Computed values

crystal & symmetry & experimental value & method & result \\
\hline
Rh$_4$Mn$_2$TiGe & P4/nmm & - & r²SCAN & net moment 1.24 μB/atom \\
LuLiS$_2$ & R$\bar{3}$m & - & HSE06 & calculated least direct gap 4.21 eV \\
TaTlF$_6$ & R$\bar{3}$ & - & r²SCAN & density 5.32 g/cm³; cohesive energy 5.10 eV/atom \\
Lu$_3$NS$_3$ & P6$_3$/m & - & r²SCAN & density 6.85 g/cm³; energy above competing phases 127 meV/atom; cohesive energy 5.90 eV/atom \\
BiKS$_2$ & R$\bar{3}$m & volume 27.18 Å³/atom (293 K, diffraction) & r²SCAN & volume 27.3 Å³/atom \\
CoZr$_6$As$_2$ & P$\bar{6}$2m & - & r²SCAN & calculated band gap 0.00 eV \\
h-RuZrP & - & - & PBE & volume 15.4 Å³/atom \\
YZn2 & Imma & - & r²SCAN & density 6.17 g/cm³; energy above competing phases -52 meV/atom; cohesive energy 2.81 eV/atom; states at Fermi level 0.53 per eV per atom \\